Simulation summary

MnP-type RhSb by r²SCAN+rVV10 -> volume 18 Å³ per atom [experimental value: volume = 18.23 Å³/atom (diffraction)]
U2Ru5In (space group Pbam), (0 3 1) facet by r²SCAN -> work function 3.8 eV
NbO (space group Pm-3m) by r²SCAN -> shear modulus 159 GPa, Young's modulus 395 GPa
ordered Ta0.5Nb0.5O2 (space group C2/m) by G0W0 from r²SCAN (with r²SCAN's spin-orbit coupling added) -> calculated least direct gap by G0W0 with spin-orbit coupling 1.12 eV, calculated excess of the least direct gap over the band gap by G0W0 with spin-orbit coupling 0.29 eV
LuScSiO5 (space group C2/c) by r²SCAN (on a learned potential's structures, which DFT didn't relax again where its forces were small, with any size correction from that potential's own relaxations) -> migration barrier for interstitial Cu along the easiest path 1.056 eV
Pt5Be4Cd (space group P4/mmm) by r²SCAN -> formation energy -0.7 eV per atom
MnAl5 (space group R-3c), (0001) surface by r²SCAN -> surface energy 0.9 J/m²
Pd6S (space group P-31c) by r²SCAN -> density 10.36 g/cm³, energy above competing phases 5 meV/atom, cohesive energy 4.08 eV/atom, states at Fermi level 0.58 per eV per atom
Ra5Nb5O17 (space group Immm), neutral O monovacancy by r²SCAN -> change of the net moment by a vacancy 0.00 μB
Sc3InO2 (space group Pmmn), (0 0 1) facet by r²SCAN -> surface energy 1.1 J/m²
TiZn4 (space group I4/m), NM calculation by r²SCAN+rVV10 -> formation energy 0.0 eV per atom
Li2PbI4 (space group Cmmm) by HSE06 -> calculated least direct gap 3.63 eV
TaOsB (space group Pmma) by r²SCAN+rVV10 -> volume 12 Å³ per atom
CaY3 (space group P-6m2) by r²SCAN -> bulk modulus 33 GPa
CaNi3Al2 (space group P6/mmm), (10-10) facet by RPA, on RPBE's structures -> adsorption energy of CO in the RPA -1.88 eV
K2CuNbSe4 (space group Fddd) by r²SCAN+rVV10 -> density 4.02 g/cm³, energy above competing phases -4 meV/atom, cohesive energy 4.02 eV/atom
CsY2CuS4 (space group Cmcm), neutral Y vacancy, Y-rich by r²SCAN+rVV10 -> formation energy 7.5 eV
AgBiSCl2 (space group Cmcm) by optB86b-vdW -> density 5.83 g/cm³, energy above competing phases -18 meV/atom
Mn3CoSi4 (space group R3), compare: elements by PBEsol -> volume in PBEsol 10.97 Å³ per atom, formation energy in PBEsol -0.560 eV per atom, largest moment on an atom in PBEsol 0.49 μB
wurtzite-derived Mg2SbN3 by r²SCAN -> shear modulus 65 GPa, Young's modulus 165 GPa
β-Ta (space group P42/mnm) by PBEsol -> volume 18 Å³ per atom [experimental value: Ta (P-421m): volume = 18.44 Å³/atom (295 K, diffraction)]
Hf(CN2)2 (space group Pbcn), La at the Hf position by r²SCAN, against HSE06's band edges -> defect's acceptor level, above the valence-band top 0.73 eV, defect's deepest level, from the nearer band edge 0.73 eV, peak of the defect's emission 2.40 eV, defect's classical barrier to capture 1.97 eV
TiGe2O6 (space group C2/c) by r²SCAN -> formation energy -2.3 eV per atom
RhTe2 (space group Pa-3), (1 0 0) facet by RPBE -> adsorption energy of H by RPBE -0.04 eV, adsorption energy of OH by RPBE 0.84 eV, adsorption energy of H less that of OH by RPBE -0.88 eV